Calculations on Bi3 Sr2 (C2/m) with r²SCAN yield a computed bandgap energy of 0.00 eV. In the lab, unstrained InN (P63mc) shows a volume of 15.39 Å³/atom (diffraction). With vdW-DF2, we obtain for zinc-blende InN (-1.6% (001) biaxial strain) a cell volume per atom of 16.9 Å3/atom. With r²SCAN, we obtain for Ge4 Si1 Sn5 (R3m) an E_f of 0.13 eV per atom. Calculations on B2 O4 Zn1 (Cccm) with PBEsol+D3(BJ) (remark: doubtful: it includes the strain energy of another functional's geometry) yield an E_f of -2.03 eV per atom. With PBEsol, we obtain for Ru1 Ta1 W2 (F-43m) a mean density of states in a window of roughly ±0.2 eV centred on EF of 0.743 states/eV per atom, a G_Hill of 123.5 GPa, an E_Hill of 325.3 GPa, a C11 of 456.6 GPa, a C12 of 216.2 GPa and a C44 of 125.8 GPa. Calculations on Al2PAs (P-4m2) (-2% biaxial strain in the (110) plane) with PBEsol yield a cell volume per atom of 21.2 Å3/atom. With r2SCAN+rVV10, we obtain for Co1 P1 Pd1 (P4/nmm) a cell volume per atom of 12.3 Å3/atom. With PET-OMat-S (machine-learned potential), we obtain for Ni2Ge (P63/mmc) (+1% biaxial strain in the (0001) plane) a cell volume per atom of 12.0 Å3/atom. Calculations on C4 Nb1 V4 (I4/m) with GFN1-xTB (tight binding) (remark: without LO-TO splitting) yield a highest phonon wavenumber at q = 0 (without LO–TO splitting) of 604 cm⁻¹. With PET-MAD-S 1.6 (machine-learned potential), we obtain for Ga3AlBSb5 (Imm2) an E_f of -0.04 eV per atom. With PBEsol, we obtain for Ba2 O5 Rb1 Ta1 (Immm) a cell volume per atom of 17.5 Å3/atom. With r²SCAN, we obtain for Ag1 F6 K1 Ti1 (P312) (remark: doubtful: two programs disagree under PBEsol) a c of 5.111 Å. With PET-OMAD-S (machine-learned potential), we obtain for Ge4 Se3 Sn1 Te2 (R3m) a lowest q = 0 optical phonon frequency ν_opt (minus sign if imaginary) of 41.36 cm⁻¹. As measured, O2 Sn1 (P42/mnm) has a volume of 11.97 Å³/atom (diffraction). With r²SCAN, we obtain for O2 Sn1 (Ama2) a cell volume per atom of 22.7 Å3/atom. With PET-OMat-S (machine-learned potential), we obtain for Ag1 Mo4 Pt3 (Cmm2) an E_f of -0.10 eV per atom. Calculations on elpasolite-type Cs2NaAlF6 (-1% (001) biaxial strain) with DD-r2SCANH yield a computed Eg (direct) of 12.59 eV.